First-principles data

DFT-LDA run on FeNi2Ge (space group P4/mmm, no. 123), -2% biaxial strain in the (001) plane (remark: not the ground state) finished: magnetic moment = 0.56 μ_B/atom
PBE+U run on Ca2IrMnO6 (space group P21/c, no. 14) finished: magnetic moment = 0.20 μ_B/atom
r2SCAN+rVV10 run on Cr2Te3 (space group R-3), +3.6% uniaxial strain along [0001] finished: magnetic moment = 0.02 μ_B/atom; vs expt.: unstrained CrTe1.5 (alloy, P-31c): saturation moment per atom 0.72 μB (5 K, magnetisation isotherm)
mBJ run on rhombohedral BiFeO3 (space group R3c), +1.2% biaxial strain in the (0001) plane finished: magnetic moment = 0.00 μ_B/atom; vs expt.: BiFeO3 (perovskite): saturation moment per atom 0.01 μB (in a saturating field, 5 K, weak ferromagnetism of canted antiferromagnet, epitaxial film, SQUID magnetometry)
LAK run on NiPd3 (space group Pm-3m, no. 221), on the lattice of Al3Ni (remark: doubtful) finished: magnetic moment = 0.53 μ_B/atom
r²SCAN run on LiFeOF2 (space group C2/c) finished: magnetic moment = 0.00 μ_B/atom
rev-vdW-DF2 run on Mn3Ni3AsP2 (space group P-6, no. 174) finished: magnetic moment = 0.75 μ_B/atom
r²SCAN run on DyLaRu6C4 (space group P6/mmm, no. 191), +2.4% biaxial strain in the (11-20) plane finished: magnetic moment = 0.41 μ_B/atom
r²SCAN run on Fe4TiGeO8 (space group I-4m2, no. 119) finished: magnetic moment = 0.00 μ_B/atom
WC run on FeCoNi2 (space group F-43m, no. 216) finished: magnetic moment = 1.40 μ_B/atom
GGA-PBEsol run on ScFe2BiO6 (space group R3, no. 146) finished: magnetic moment = 0.60 μ_B/atom
r²SCAN run on HgCrV3O10 (space group C2/m, no. 12) finished: magnetic moment = 0.13 μ_B/atom
r²SCAN run on Ag2PdCoF7 (space group Imma, no. 74) finished: magnetic moment = 0.25 μ_B/atom
GGA-PBE run on Mn5CuSe6 (space group R-3, no. 148) (remark: not the ground state) finished: magnetic moment = 1.75 μ_B/atom
rSCAN run on PdNi9Al2 (space group P4/mmm) finished: magnetic moment = 0.33 μ_B/atom
HSE run on V4GaS8 (space group F-43m, no. 216), +2.4% uniaxial strain along [001] finished: magnetic moment = 0.38 μ_B/atom; vs expt.: unstrained V4GaS8 (F-43m): saturation moment per atom 0.062 μB
GGA-PBEsol run on VHfS2Se2, freestanding sheet, +1.5% biaxial strain in its plane finished: magnetic moment = 0.18 μ_B/atom
r²SCAN run on CaTaFe4 (space group F-43m, no. 216) finished: magnetic moment = 1.14 μ_B/atom
GGA-PBE run on FeCoNi (space group P3m1, no. 156), +1.5% uniaxial strain along [0001] finished: magnetic moment = 1.58 μ_B/atom; vs expt.: unstrained Fe0.3333Co0.3333Ni0.3333 (alloy, Fm-3m): saturation moment per atom 1.7 μB (5 K, SQUID magnetometry)
GGA-PBEsol run on Fe3CoPtNi (space group P3m1, no. 156), -2.25% biaxial strain in the (0001) plane, other dimensions held finished: magnetic moment = 1.49 μ_B/atom
GGA-PBEsol run on L12 Pt3Mn (space group Pm-3m, no. 221), spins alternating (111) planes finished: magnetic moment = 0.00 μ_B/atom; vs expt.: Pt3Mn (Cu3Au type, Pm-3m): saturation moment per atom 1.01 μB (0 K, ordered state)
r²SCAN run on skutterudite FeSb3 finished: magnetic moment = 0.25 μ_B/atom
PBEsol+U run on CrTaO4 (space group Cmmm, no. 65), -2% biaxial strain in the (001) plane finished: magnetic moment = 0.50 μ_B/atom
SCAN run on Pd6MnO8 (space group Fm-3m) finished: magnetic moment = 0.19 μ_B/atom